DFT results

olivine lithium nickel phosphate
functional: r²SCAN+U
volume: 9.8 Å³ per atom
measured: volume 9.81 Å³/atom (diffraction)

intermetallic CaRhAl in Pbcm
functional: r2SCAN meta-GGA
volume: 20.2 Å³ per atom

Mg$_{2}$SbN$_{3}$ in C2/m
functional: r2SCAN meta-GGA
volume: 10.7 Å³ per atom

cobalt silicide (Co$_{5}$Si$_{3}$) in P6$_{3}$/mcm
functional: r2SCAN meta-GGA
volume: 10.9 Å³ per atom

cerium osmium silicide (CeOs$_{2}$Si$_{2}$) in I4/mmm
functional: DFT (PBEsol)
volume: 16.7 Å³ per atom

magnesium aluminum oxide (Mg$_{6}$AlO$_{8}$) in Fm-3m
functional: r²SCAN+rVV10
volume: 9.6 Å³ per atom

inverse perovskite PbNd3N
functional: r2SCAN meta-GGA
volume: 25.3 Å³ per atom

intermetallic Sc$_{3}$MgIn in Cmcm
functional: r2SCAN meta-GGA
volume: 23.1 Å³ per atom

intermetallic Ni$_{6}$Rh$_{7}$ in R-3m
functional: r2SCAN meta-GGA
volume: 13.8 Å³ per atom

potassium copper zirconium telluride (KCuZrTe$_{3}$) in Pnma
functional: r2SCAN meta-GGA
volume: 30.0 Å³ per atom

InSb$_{3}$S$_{6}$ in Cmc2$_{1}$
functional: HSE06+D3
volume: 24.3 Å³ per atom

intermetallic Nb$_{3}$Mo in Pm-3m
functional: r2SCAN meta-GGA
volume: 17.9 Å³ per atom

KScTe2 in R-3m
functional: HSE06 hybrid DFT
volume: 32.5 Å³ per atom

arsenopyrite-type RuSbTe
functional: r²SCAN+rVV10
volume: 22.1 Å³ per atom

ScMn2Ga5 in I4/mmm
functional: r2SCAN meta-GGA
volume: 15.5 Å³ per atom

Lu3Sc in P63/mmc
functional: r2SCAN meta-GGA
volume: 28.2 Å³ per atom

potassium gold sulfide (KAuS$_{2}$) in P4/mbm
functional: r²SCAN+rVV10
volume: 24.0 Å³ per atom

Li8CdTl3 in Cm
functional: r2SCAN meta-GGA
volume: 18.8 Å³ per atom

tetrafluorobenzoquinone in P2$_{1}$/c
functional: r²SCAN+D4
volume: 11.8 Å³ per atom
measured: volume 12.27 Å³/atom (100 K, diffraction)

intermetallic Y$_{3}$MgIn$_{2}$ in P-3m1
functional: r2SCAN meta-GGA
volume: 26.6 Å³ per atom

tetragonal LaVO4 in I41/amd
functional: HSE06+D3
volume: 14.8 Å³ per atom
measured: LaVO4 (P21/c): volume 13.91 Å³/atom (diffraction)

CaSnO3 in R-3
functional: optB86b-vdW
volume: 13.5 Å³ per atom
measured: volume 13.29 Å³/atom (diffraction)

NiTiTeO6 in P312
functional: r²SCAN+U
volume: 10.9 Å³ per atom

intermetallic Sr$_{2}$PdAl$_{2}$ in C2/c
functional: r2SCAN meta-GGA
volume: 27.1 Å³ per atom

rock salt-derived NbMg$_{2}$N$_{3}$ in C2/m
functional: HSEsol
volume: 10.2 Å³ per atom

lanthanum yttrium oxide (La$_{3}$YO) in Pm-3m
functional: r²SCAN+rVV10
volume: 27.6 Å³ per atom

hafnium aluminum oxide (Hf$_{3}$AlO) in Cmcm
functional: r2SCAN meta-GGA
volume: 16.4 Å³ per atom

TaMnLaCaO$_{6}$ in Pc
functional: r2SCAN meta-GGA
volume: 12.8 Å³ per atom

LuAgTe2 in P3m1
functional: r2SCAN meta-GGA
volume: 30.9 Å³ per atom

germanium
functional: r²SCAN+rVV10
volume: 22.6 Å³ per atom
measured: volume 22.64 Å³/atom (298 K, diffraction)

ordered ScIn$_{0.75}$Al$_{0.25}$ in P4/mmm
functional: vdW-DF-cx
volume: 21.0 Å³ per atom

Tm2Co3Ga9 in Cmcm
functional: r2SCAN meta-GGA
volume: 15.1 Å³ per atom